Computed values

Task: estimate the r2SCAN+rVV10 result for tetragonal thallium gallium selenide TlGaSe$_2$ [I4/mcm, #140].
Answer: volume per atom 25.9 Å³ per atom
Experimentally, it has a volume of 26.01 Å³/atom (diffraction).

Task: estimate the r²SCAN result for trigonal zinc manganese sulfide ZnMnS$_2$ [P3m1, #156].
Answer: volume per atom 20.4 Å³ per atom

Task: estimate the r²SCAN result for tetragonal sodium barium tantalum oxide Na$_2$BaTa$_2$O$_7$ [I4mm, #107].
Answer: volume per atom 13.9 Å³ per atom

Task: estimate the r2SCAN+U result for alpha-PbO2-type TiO$_2$.
Answer: volume per atom 10.3 Å³ per atom
In the lab, TiO2 (P42/mnm) shows a volume of 10.41 Å³/atom (diffraction).